{"formula": "bcc elemental iron", "sg": "Im3̄m", "xc": "DFT (r2SCAN)", "single-crystal elastic constant C12 [GPa]": 157.4, "single-crystal elastic constant C44 [GPa]": 99.49, "max. atomic spin moment ms [μB]": 2.716, "Poisson's ratio from the Hill-averaged bulk and shear moduli": 0.337, "isotropic aggregate VP [km s⁻¹]": 5.854, "transverse sound velocity vt of the polycrystalline aggregate [km s⁻¹]": 2.904, "observed": "C12 136 GPa (single crystal, 300 K), C44 116 GPa (α, 298 K), ordered moment 2.22 μB (bcc, for Fe, polarised neutron diffraction), Poisson's ratio 0.28 (α, bcc), longitudinal speed of sound 6 km/s (298 K, isotropic average from elastic moduli), transverse speed of sound 3.2 km/s (isotropic average)"}
{"formula": "fcc nickel", "xc": "DFT (LDA)", "single-crystal elastic constant C12 [GPa]": 217.8, "single-crystal elastic constant C44 [GPa]": 167.9, "max. atomic spin moment ms [μB]": 0.577, "Poisson's ratio from the Hill-averaged bulk and shear moduli": 0.304, "isotropic aggregate VP [km s⁻¹]": 6.609, "transverse sound velocity vt of the polycrystalline aggregate [km s⁻¹]": 3.507, "observed": "C12 147.3 GPa (cubic, single crystal, 298 K), C44 122 GPa (single crystal, 298 K, zero magnetic field), ordered moment 0.62 μB (for Ni, neutron scattering), Poisson's ratio 0.32 (fcc, polycrystal, derived from measured elastic moduli), longitudinal speed of sound 6.04 km/s (polycrystal, 295 K), transverse speed of sound 2.96 km/s (293 K, isotropic solid)"}
{"formula": "Co", "sg": "Fm-3m", "xc": "DFT (r2SCAN)", "single-crystal elastic constant C12 [GPa]": 174.9, "single-crystal elastic constant C44 [GPa]": 168.1, "max. atomic spin moment ms [μB]": 1.891, "Poisson's ratio from the Hill-averaged bulk and shear moduli": 0.282, "isotropic aggregate VP [km s⁻¹]": 6.294, "transverse sound velocity vt of the polycrystalline aggregate [km s⁻¹]": 3.470, "observed": "C12 160 GPa (298 K), C44 92 GPa (298 K), Poisson's ratio 0.337 (β (fcc), 298 K); Co (P63/mmc): longitudinal speed of sound 5.88 km/s (293 K), transverse speed of sound 3000 m/s; Co (cubic close-packed (fcc), nanocrystalline, Fm-3m): ordered moment 1.8 μB (film, 21.6 nm, for Co, 300 K, SQUID magnetometry)"}